Calculated properties

orthorhombic CsPt₃Pb in Pmmn | DFT-r2SCAN | formation energy per atom -0.18 eV atom⁻¹
clinohedrite (CaZnSiO₄·H₂O) | r2SCAN+rVV10 | formation energy per atom -2.33 eV atom⁻¹
Eu(OH)Cl in R3m | r2SCAN+rVV10 | formation energy per atom -2.33 eV atom⁻¹
hexagonal ScTiC₂ in P6₃/mmc | DFT-r2SCAN | formation energy per atom -0.73 eV atom⁻¹
orthorhombic UO₂(OH)₂·H₂O in Ama2 | r2SCAN+rVV10 | formation energy per atom -1.90 eV atom⁻¹; vs expt.: UO3(H2O)2 (phase not stated): formation enthalpy -446.2 kcal/mol (298 K)
tetragonal MnTeO₄ in I4₁md | r2SCAN+U | formation energy per atom -1.47 eV atom⁻¹
rhombohedral Gd₄Ag₁₅In₅ in R3m | DFT-r2SCAN | formation energy per atom -0.22 eV atom⁻¹
orthorhombic Cu₂MnO₄ in Imma | DFT-r2SCAN | formation energy per atom -1.27 eV atom⁻¹
NaFe2TiO6 in C2 | DFT-r2SCAN | formation energy per atom -2.05 eV atom⁻¹
CsRbAt2 in P4/mmm | DFT-r2SCAN | formation energy per atom -1.55 eV atom⁻¹
cubic NaRuO₂ in Fd-3m | DFT-r2SCAN | formation energy per atom -1.29 eV atom⁻¹
orthorhombic lithium manganese(III) oxide | DFT-HSE06 | formation energy per atom -2.05 eV atom⁻¹; vs expt.: formation enthalpy -839.4 kJ/mol (powder, 300 K)
monoclinic Na₃Fe₂SbO₆ in C2/m | DFT-PBE | formation energy per atom -1.37 eV atom⁻¹
cubic Ti₂ReRu₃Ge₂ in Pn-3m | DFT-r2SCAN | formation energy per atom -0.58 eV atom⁻¹
monoclinic Na₂Fe(SO₄)₂ in C2 | DFT-r2SCAN | formation energy per atom -1.70 eV atom⁻¹
tetragonal silver iodide in I4/mmm | r2SCAN+rVV10 | formation energy per atom -0.22 eV atom⁻¹; vs expt.: AgI (phase not stated): formation enthalpy -61.8 kJ/mol (298 K)